When cubic AlSb is calculated with PBE+D3, the volume is 29.5 Å³/atom. In the lab, it shows a volume of 28.86 Å³/atom (diffraction).